According to r2SCAN+rVV10, C₆H₄BrNO₃ (P2₁/c, #14) (at 3 GPa) has a volume of 10 Å³ per atom. In the lab, C6H4BrNO3 (P21/c) at ambient pressure shows a volume of 12.58 Å³/atom (293 K, diffraction). According to r2SCAN+rVV10, PdTaF₆ (palladium tantalum fluoride) (Fm3̄m, #225) has a volume of 19 Å³ per atom. At the PBEsol level, silver thiophosphate (Pmn2₁, #31) (-3.6% uniaxial strain along [010]) shows a volume of 21 Å³ per atom. Measurements on unstrained Ag3PS4 (Pmn21) find a volume of 21.32 Å³/atom (diffraction). According to HSE06, Nb5Pt2 (I4/mmm) has a volume of 17 Å³ per atom. At the PBEsol level, TiP-type HfAs (+1% biaxial strain in the (0001) plane) shows a volume of 20 Å³ per atom. According to PET-OMat-S (machine-learned potential), NaLiZnS₂ (sodium lithium zinc sulfide) (P3m1, #156) has a volume of 19 Å³ per atom. At the PBEsol level, perovskite SrVO₃ (remark: doubtful) shows a volume of 11 Å³ per atom. Experimentally, it has a volume of 11.35 Å³/atom (diffraction). At the rVV10 level, C6I2N4Se2 (P21/c) (at 6 GPa) shows a volume of 14 Å³ per atom. At the OFR2 level, intermetallic Mo₂W₅ (R3̄m, #166) shows a volume of 16 Å³ per atom. At the PBEsol level, pyrochlore Lu₂Pt₂O₇ (-1.2% biaxial strain in the (111) plane) shows a volume of 11 Å³ per atom. At the PBEsol level, InGa₃Al₂As₂Sb₄ (P1, #1) (+1% uniaxial strain along [010]) shows a volume of 28 Å³ per atom. According to vdW-DF-cx, Ti₂SiGe (Pmmm, #47) has a volume of 15 Å³ per atom. At the SCAN level, Rh₃Te₂ (rhodium telluride) (R32, #155) shows a volume of 20 Å³ per atom. In the lab, Rh3Te2 (Cmcm) shows a volume of 17.70 Å³/atom (diffraction). At the PBEsol level, Ag₂Ga₂STe₃ (P1, #1) (P1 order with 58% unlike pairs) shows a volume of 28 Å³ per atom. According to SevenNet-l3i5+D3(BJ) (machine-learned potential), Cd3Hg2Se4Te (Imm2) has a volume of 30 Å³ per atom. According to PET-OMat-S (machine-learned potential), γ′-AlCo₃ (+3% biaxial strain in the (001) plane) has a volume of 11 Å³ per atom.